Simulation summary

Within r2SCAN, Ti₃Mn₈Ga [P3m1, #156] is found to have a density of states within about 0.4 eV of the Fermi level of 1.046 states/eV per atom.
A neutral palladium antisite on the magnesium site (Pd_Mg) in MgPtPdAg [Pmmm, #47] (32-atom cell) was studied in HSE06, where its density of states within about 0.4 eV of the Fermi level equals 0.312 states/eV per atom.
A neutral calcium vacancy (V_Ca) (next to 2 Ba, 4 Ca and 6 Sr) in Ba₂Sr₃Ca₄ [C2/m, #12] (36-atom cell) was studied in PBEsol, where its density of states within about 0.4 eV of the Fermi level equals 1.459 states/eV per atom.
Gallium on the palladium site (Ga_Pd) in Pd₃In₇ [Im3̄m, #229] (1 in 12) was studied in r²SCAN+D3(BJ), where its density of states within about 0.4 eV of the Fermi level equals 0.222 states/eV per atom.
Within r2SCAN, InGa₃AsSb₃ [R3m, #160] is found to have a density of states within about 0.4 eV of the Fermi level of 0.048 states/eV per atom.
Sulfur on the arsenic site (S_As) in Cu₂HfAs₂ [P3̄m1, #164] (1 in 18) was studied in r²SCAN+SOC, where its density of states within about 0.4 eV of the Fermi level equals 0.225 states/eV per atom.
Cu₅Pd₃Sn₃ [Cm, #8] was studied in HLE17, where its density of states within about 0.4 eV of the Fermi level equals 0.298 states/eV per atom.
Cadmium on the indium site (Cd_In) (site 1 of 2) in In₂Al₄N₃P₃ [P1, #1] (1 in 4) was studied in HSE06, where its density of states within about 0.4 eV of the Fermi level equals 0.096 states/eV per atom.
Within r2SCAN, MnCoPt6 [P4/mmm] (remark: not the ground state) is found to have a density of states within about 0.4 eV of the Fermi level of 0.730 states/eV per atom, a spin polarisation near the Fermi level of -2.83 % and a largest spin moment on one atom of 4.174 μB.
Within LAK, Sc₄PdIn₃ [P4/mmm, #123] is found to have a density of states within about 0.4 eV of the Fermi level of 0.712 states/eV per atom.
Antimony on the molybdenum site (Sb_Mo) (site 3 of 4) in TiMo₇N₈ [P6̄m2, #187] (4.76% Sb) was studied in HSE06, where its density of states within about 0.4 eV of the Fermi level equals 0.299 states/eV per atom.
Within r²SCAN+D3(BJ)-ATM, a neutral Al vacancy in Ca4Cu3Al [Pmm2] (32-atom cell) is found to have a density of states within about 0.4 eV of the Fermi level of 0.626 states/eV per atom.
Within rMS-RPBEl, Sr₃MgIn [C2/c, #15] is found to have a density of states within about 0.4 eV of the Fermi level of 0.743 states/eV per atom.
A neutral antimony antisite on the zirconium site (Sb_Zr) (17-fold site) in Zr₅Sb₃P [P6₃/mcm, #193] (36-atom cell) was studied in PBEsol, where its density of states within about 0.4 eV of the Fermi level equals 0.547 states/eV per atom.
In experiments on Co2B (I4/mcm), the ordered moment is 0.81 μB (single crystal, for Co, magnetometry). Co₂B (dicobalt boride) [I4/mmm, #139] was studied in HISS, where its density of states within about 0.4 eV of the Fermi level equals 0.273 states/eV per atom, its spin polarisation near the Fermi level equals 11.35 % and its largest spin moment on one atom equals 2.266 μB.
Within r2SCAN, a neutral Ta-on-Pt antisite (site 1 of 2) in TaMoCo4Pt2 [Amm2] (32-atom cell) is found to have a density of states within about 0.4 eV of the Fermi level of 0.628 states/eV per atom, a spin polarisation near the Fermi level of 3.72 %, a net spin moment of the cell of 14.92 μB and a largest spin moment on one atom of 1.261 μB.
Within HSE06, neutral oxygen in an interstitial position (Oᵢ) in La₇Bi₂SbN₂ [I4/mmm, #139] (24-atom cell) is found to have a density of states within about 0.4 eV of the Fermi level of 0.516 states/eV per atom.
A neutral hafnium antisite on the lanthanum site (Hf_La) in LaHfP₂ [R3̄m, #166] (28-atom cell) was studied in r2SCAN, where its density of states within about 0.4 eV of the Fermi level equals 0.366 states/eV per atom.
A neutral silicon antisite on the germanium site (Si_Ge) (next to 1 Si and 3 Sn) in SnGe₄Si₉ [R3m, #160] (42-atom cell) was studied in r2SCAN, where its density of states within about 0.4 eV of the Fermi level equals 0.058 states/eV per atom.
Within PBEsol, La₂Ir₃RhGe₄ [P4̄m2, #115] is found to have a density of states within about 0.4 eV of the Fermi level of 0.551 states/eV per atom.
Within PBEsol, zinc on the cobalt site (Zn_Co) in Mg₂FeCo₃ [R3̄m, #166] (1 in 12) is found to have a density of states within about 0.4 eV of the Fermi level of 1.024 states/eV per atom, a spin polarisation near the Fermi level of -40.07 % and a largest spin moment on one atom of 2.281 μB.
AlB₃P₂As₂ [P3m1, #156] was studied in LDA, where its density of states within about 0.4 eV of the Fermi level equals 0.151 states/eV per atom.
Within TM, Ti₅C₄N [R3̄m, #166] is found to have a density of states within about 0.4 eV of the Fermi level of 0.219 states/eV per atom.
Within r²SCAN+SOC, a neutral scandium interstitial (Scᵢ) in Sc₅In₂Al [I4/mmm, #139] (32-atom cell) is found to have a density of states within about 0.4 eV of the Fermi level of 1.024 states/eV per atom.
Zinc on the aluminum site (Zn_Al) (site 3 of 3) in Cu₄Al₃ [R3m, #160] (4.76% Zn) was studied in optB88-vdW, where its density of states within about 0.4 eV of the Fermi level equals 0.292 states/eV per atom.
Within SOGGA, Mg₄Sc₅Au [P4/mmm, #123] is found to have a density of states within about 0.4 eV of the Fermi level of 1.062 states/eV per atom.
Within rev-vdW-DF2, a neutral gold vacancy (V_Au) (site 2 of 3) in Au₅Cu₃ [Cmmm, #65] (32-atom cell) is found to have a density of states within about 0.4 eV of the Fermi level of 0.303 states/eV per atom.
NbV₄In [F4̄3m, #216] was studied in r2SCAN, where its density of states within about 0.4 eV of the Fermi level equals 1.148 states/eV per atom.
Tin on the antimony site (Sn_Sb) in Ba₃MnSb₂O₉ [P3̄m1, #164] (1 in 4) was studied in SCAN+rVV10, where its density of states within about 0.4 eV of the Fermi level equals 0.105 states/eV per atom, its spin polarisation near the Fermi level equals 89.75 %, its net spin moment of the cell equals 8.954 μB and its largest spin moment on one atom equals 4.279 μB.
Germanium on the aluminum site (Ge_Al) in B20 PdAl (1 in 16) was studied in PBEsol, where its density of states within about 0.4 eV of the Fermi level equals 0.213 states/eV per atom.
Within HSE03, aluminum on the gallium site (Al_Ga) in Sc₄Ru₂NiGa [R3̄m, #166] (1 in 4) is found to have a density of states within about 0.4 eV of the Fermi level of 0.410 states/eV per atom.
Rhodium on the cobalt site (Rh_Co) in NbCoB₂ [Pnma, #62] (1 in 8) was studied in vdW-DF2, where its density of states within about 0.4 eV of the Fermi level equals 0.543 states/eV per atom.